Calculated properties

crystal; space group; case; functional; atomic volume [Å^3/atom]; measured
titanium; P6/mmm; -; DFT-LDA; 15.8; Ti (P63/mmc): volume 17.66 Å³/atom (diffraction)
MgZnGeS₄; I-4; uniaxial strain ∥ [110]: +1.2%; DFT (PBEsol); 21.3; -
cubic caesium cadmium chloride; -; +4.5% equibiaxial strain in (001); SevenNet-0+D3(BJ) (machine-learned potential); 31.1; unstrained CsCdCl3 (Pm-3m): volume 28.12 Å³/atom (diffraction)
Y3PdAg2; P4/mmm; -; TM; 22.6; -